Calculated properties

| crystal | symmetry | case | theory | result | measured |
|---|---|---|---|---|---|
| Ga$_2$AlAs$_3$ | I-4m2 | +1.5% [100] uniaxial strain | PBEsol | effective mass of electrons 0.05 m₀ | - |
| Tl | P63/mmc | - | PBEsol | Debye temperature Θ$_D$ from the average sound velocity 77.82 K | Debye temperature = 90 K (from measurements near half the Debye temperature) |
| hcp yttrium | P6$_3$/mmc | biaxially strained by +0.5% in the (0001) plane | PBEsol | V/N 31.6 Å3/atom | unstrained Y (P63/mmc): volume = 33.79 Å³/atom (diffraction) |
| MoGe | P-6m2 | - | PBEsol | mean density of states in a window of roughly ±0.2 eV centred on E$_F$ 0.377 states/eV per atom; average Fermi velocity 4.141 10⁵ m/s; polarization-averaged intraband plasma energy 3.477 eV; intraband plasma frequency ω$_p$ (E ∥ ab) 3.037 eV; c-axis Drude plasma frequency 4.221 eV; ρ$_{0λ}$ averaged over transport directions 19.02 10⁻¹⁶ Ω m² | - |
| CaF2 | Fm-3m | - | GLLB-SC | effective mass of electrons 0.62 m₀ | - |
| α-tin | Fd-3m | biaxially strained by +1.5% in the (110) plane | GFN1-xTB (tight binding) | strain energy per atom 4.826 meV per atom; average in-plane stress (tensile positive) 1.395 GPa | - |
| zirconium disilicide | Fddd | - | PBEsol | crystallographic density D$_x$ 5.036 g/cm^3; mean nearest-neighbour (NN) spacing 2.643 Å; a 5.066 Å; cell length b 8.604 Å; unit-cell edge length c 8.920 Å; average nearest-neighbor distance at the 10-coordinate Zr site 2.814 Å | ZrSi2 (orthorhombic, Cmcm): density = 4.88 g/cm³ (theoretical density) |
| wurtzite CdS | P63mc | +0.5% biaxial strain in the (0001) plane | PBE | V/N 26.1 Å3/atom | unstrained CdS (P63mc): volume = 25.12 Å³/atom (diffraction) |